First-principles data

At the SevenNet-0 (machine-learned potential) level, hafnium nickel silicide (Hf$_{3}$Ni$_{2}$Si$_{3}$) [Cmcm, No. 63] (+1.6% isotropic strain within the (010) plane) shows a mean atomic volume of 15.4 Å³ per atom. As measured, unstrained Hf3Ni2Si3 (Cmcm) has a volume of 15.35 Å³/atom (diffraction).

At the PBEsol level, Cu$_{2}$GaBS$_{4}$ [I$\bar{4}$, No. 82] shows a mean atomic volume of 16.0 Å³ per atom.

According to PET-OMat-S (machine-learned potential), MnPtGe [P63/mmc] has a mean atomic volume of 15.4 Å³ per atom.

According to PBEsol, Pt$_{2}$Ni$_{3}$Ge$_{2}$Si$_{3}$ [P3m1, No. 156] (at 3 GPa) has a mean atomic volume of 14.7 Å³ per atom.

At the PET-OMat-S (machine-learned potential) level, zirconium tungsten carbide (ZrWC$_{2}$) [P$\bar{6}$m2, No. 187] (+1% isotropic strain within the (0001) plane) shows a mean atomic volume of 12.0 Å³ per atom.

At the PBEsol level, magnesium cadmium zinc telluride (MgCdZn$_{2}$Te$_{4}$) [Pm, No. 6] shows a mean atomic volume of 30.8 Å³ per atom.

According to r2SCAN, vanadium ruthenium nitride (VRuN) [I$\bar{4}$m2, No. 119] has a mean atomic volume of 10.8 Å³ per atom.

According to LDA, PbF4 [I4/mmm] has a mean atomic volume of 13.5 Å³ per atom. When it is measured, the volume is 14.48 Å³/atom (diffraction).

According to AM05, cadmium gallium nitride (Cd$_{3}$GaN) [Pm$\bar{3}$m, No. 221] has a mean atomic volume of 19.0 Å³ per atom.

According to rev-vdW-DF2, ScNbSe$_{2}$Te$_{2}$ [P$\bar{6}$m2, No. 187] has a mean atomic volume of 25.7 Å³ per atom.

At the PET-OMAD-S (machine-learned potential) level, InBiGaAlSb$_{4}$ [Ama2, No. 40] shows a mean atomic volume of 33.5 Å³ per atom.

According to rigid-ion Morse (force field), Sn$_{3}$GeO$_{8}$ [C2/m, No. 12] (+1.5% isotropic strain within the (010) plane) has a mean atomic volume of 11.5 Å³ per atom.

At the Stillinger-Weber (force field) level, cadmium zinc sulfide (Cd$_{2}$ZnS$_{3}$) [Imm2, No. 44] (at 1.5 GPa) shows a mean atomic volume of 22.5 Å³ per atom.

At the PBE level, YbReMnSb2 [P3m1] (at 4 GPa) shows a mean atomic volume of 21.9 Å³ per atom.

According to PBEsol, SnSi$_{4}$Ge$_{5}$ [Cm, No. 8] has a mean atomic volume of 22.6 Å³ per atom.

At the MACE-MPA-0+D3(BJ) (machine-learned potential) level, H$_{2}$SeO$_{4}$ [P2$_{1}$2$_{1}$2$_{1}$, No. 19] (-0.5% [010] uniaxial strain) shows a mean atomic volume of 12.1 Å³ per atom. When unstrained H2SeO4 (P212121) is measured, the volume is 11.54 Å³/atom (diffraction).

At the PET-OMat-S (machine-learned potential) level, W3CrO12 [P4mm] (at 4 GPa) shows a mean atomic volume of 13.7 Å³ per atom.

At the r2SCAN+D3(BJ) level, WHfSe$_{2}$Te$_{2}$ [P$\bar{6}$m2, No. 187] (+1% [11$\bar{2}$0] uniaxial strain) shows a mean atomic volume of 24.9 Å³ per atom.

At the PBE level, intermetallic Sc$_{6}$Mn$_{6}$OsGa$_{16}$ [Immm, No. 71] shows a mean atomic volume of 16.5 Å³ per atom.

At the PBEsol level, altaite (PbTe) (+2.4% isotropic strain within the (111) plane) shows a mean atomic volume of 33.9 Å³ per atom. As measured, unstrained PbTe (Fm-3m) has a volume of 33.73 Å³/atom (diffraction).

According to PET-OMAD-S (machine-learned potential), Lu [P63/mmc] has a mean atomic volume of 27.0 Å³ per atom. In the lab, Lu (P63/mmc) shows a volume of 29.69 Å³/atom (diffraction).

At the r2SCAN level, thortveitite-type Y$_{2}$Si$_{2}$O$_{7}$ shows a mean atomic volume of 13.0 Å³ per atom. As measured, it has a volume of 12.91 Å³/atom (100 K, diffraction).

According to PBEsol, intermetallic LiNi$_{3}$Cu$_{3}$Sn [Amm2, No. 38] (-2.4% isotropic strain within the (100) plane) has a mean atomic volume of 11.7 Å³ per atom.

At the MACE-MPA-0 (machine-learned potential) level, Cs$_{6}$OCl$_{4}$ [R$\bar{3}$c, No. 167] (-1% [0001] uniaxial strain) shows a mean atomic volume of 40.6 Å³ per atom. When unstrained Cs6OCl4 (R-3c) is measured, the volume is 38.18 Å³/atom (diffraction).

At the rigid-ion Morse (force field) level, delafossite CuScO2 [R-3m] (at 6 GPa) shows a mean atomic volume of 15.6 Å³ per atom. As measured, CuScO2 (R-3m) at ambient pressure has a volume of 12.75 Å³/atom (diffraction).

According to PBE+U, gadolinium rhodium boride (Gd$_{3}$Rh$_{5}$B$_{2}$) [P4/mbm, No. 127] has a mean atomic volume of 16.2 Å³ per atom.

At the SevenNet-0 (machine-learned potential) level, HfTi2Nb3N6 [C2/m] shows a mean atomic volume of 10.7 Å³ per atom.

At the PBE level, gold indium oxide (AuInO$_{3}$) [C2/c, No. 15] (-3% isotropic strain within the (010) plane) shows a mean atomic volume of 13.6 Å³ per atom.

At the PBEsol level, intermetallic NbWCo$_{6}$ [P$\bar{6}$m2, No. 187] (+2.4% isotropic strain within the (0001) plane) shows a mean atomic volume of 11.7 Å³ per atom.

According to PET-OMat-S (machine-learned potential), bismuth ruthenium iron oxide (Bi$_{2}$RuFeO$_{6}$) [R3, No. 146] (-1% isotropic strain within the (0001) plane) has a mean atomic volume of 13.2 Å³ per atom.

According to PBEsol, cubic BaF$_{2}$ [Fm$\bar{3}$m, No. 225] has a mean atomic volume of 19.2 Å³ per atom. In experiments on BaF2 (Fm-3m), the volume is 19.86 Å³/atom (diffraction).

At the PET-OMat-S (machine-learned potential) level, Ga$_{5}$N$_{4}$As [R3m, No. 160] shows a mean atomic volume of 13.6 Å³ per atom.